First-principles data

PdSe2I6 (space group No. 2); r²SCAN+rVV10; volume: 36.7 Å^3/atom
KFeMo2O8 (space group P-3m1); r²SCAN+U; crystallographic density D_x: 3.48 g/cm3; ΔE vs. competing phases: -7 meV/atom [observed: KFeMo2O8 (P-3c1): density 3.36 g/cm³ (directly measured density)]
TlSr2TaO6 (space group P21/c); DFT (r2SCAN); magnetic moment: 0.00 μ_B/atom
XeKr (space group No. 225); DFT (PBE); crystallographic density D_x: 1.87 g/cm3; ΔE vs. competing phases: -21 meV/atom; E_coh: 0.02 eV/atom
TlHg2SbTe4 (space group No. 164); r²SCAN+rVV10; K_0: 38 GPa
Ni4Hf4S11 (space group P-3m1); DFT (r2SCAN) (remark: the magnetic order is undecided); max. atomic moment: 0.17 Bohr magnetons; spontaneous magnetization: 0.00 T; absolute DOS spin polarization at E_F: 0.0 %; energetic preference for ferromagnetism over the lowest-lying alternative ordering: 0.0 meV per magnetic atom
KNi4F12 (space group No. 146); r²SCAN+U; volume: 14.6 Å^3/atom
CaCdS2 (space group P4/mmm); DFT (r2SCAN); crystallographic density D_x: 4.14 g/cm3; ΔE vs. competing phases: 65 meV/atom; E_coh: 3.84 eV/atom
scandium orthotantalate (space group No. 119); DFT (r2SCAN); volume: 13.2 Å^3/atom
MnTaN2 (space group Cmcm); DFT (r2SCAN); max. atomic moment: 3.35 Bohr magnetons; spontaneous magnetization: 0.00 T; absolute DOS spin polarization at E_F: 0.0 %; energetic preference for ferromagnetism over the lowest-lying alternative ordering: -6 meV per magnetic atom
Cs4Pb3P4S15 (space group No. 1); DFT (r2SCAN); crystallographic density D_x: 3.70 g/cm3; E_coh: 3.48 eV/atom
CoSO4·H2O (space group No. 15); DFT (PBE); magnetic moment: 0.00 μ_B/atom
iron difluoride (space group No. 12); r²SCAN+U; crystallographic density D_x: 4.26 g/cm3; ΔE vs. competing phases: 72 meV/atom [observed: FeF2 (rutile, P42/mnm): density 4.28 g/cm³]
NiCrO3 (space group No. 161); r²SCAN+rVV10; total DOS at the Fermi energy: 0.185 per eV per atom
Sc4NiAs (space group No. 11); DFT (r2SCAN); max. atomic moment: 0.26 Bohr magnetons; spontaneous magnetization: 0.12 T; absolute DOS spin polarization at E_F: 35 %; energetic preference for ferromagnetism over the lowest-lying alternative ordering: 9 meV per magnetic atom
Li3Ag2FeCl8 (space group C2/m); r²SCAN+U; volume: 20.6 Å^3/atom
lithium borofluoride (space group No. 82); DFT (r2SCAN); crystallographic density D_x: 1.77 g/cm3; E_coh: 5.04 eV/atom [observed: LiBF4 (P3121): density 1.967 g/cm³]
InHfSe3 (space group No. 164); r²SCAN+rVV10; calculated E_gap: 0.87 eV
diantimony tritelluride (space group No. 25); r²SCAN+D4; volume: 31.0 Å^3/atom [observed: Sb2Te3 (R-3m): volume 31.97 Å³/atom (302 K, diffraction)]
Na2S (space group Pmm2); DFT (r2SCAN); magnetic moment: 0.00 μ_B/atom
NaGeO2(OH) (space group No. 4); r²SCAN+rVV10; magnetic moment: 0.00 μ_B/atom
BaI8 (space group No. 10); DFT (PBE); magnetic moment: 0.00 μ_B/atom
V2FePd3 (space group No. 65); DFT (r2SCAN); formation energy per atom: -0.23 eV/atom
rubidium tribromide (space group No. 166); r²SCAN+rVV10; magnetic moment: 0.00 μ_B/atom
monoclinic scandium oxide fluoride (space group No. 14); hybrid DFT (HSE06); volume: 11.5 Å^3/atom [observed: volume 11.46 Å³/atom (diffraction)]
U2Rh6B (space group No. 225), spin polarisation off; DFT (r2SCAN); formation energy per atom: -0.67 eV/atom
ZnGaON (space group No. 156); DFT (r2SCAN); volume: 11.6 Å^3/atom
Rb2PdI5Br (space group No. 90); r²SCAN+rVV10; formation energy per atom: -0.93 eV/atom
CsCdAlTe3 (space group P2221); DFT (r2SCAN); crystallographic density D_x: 4.92 g/cm3
Sr2Lu4ZnO9 (space group No. 12); DFT (r2SCAN); volume: 13.7 Å^3/atom
CrNbVO6 (space group No. 102); PBE+U; calculated minimum direct band gap: 1.14 eV
Co2FeSi (space group No. 225), transition: Curie; PBE linear response, Monte Carlo; T_C from linear-response J_ij: 1031 K [observed: Curie temperature 1100 K (by vibrating-sample magnetometry, on a polycrystal)]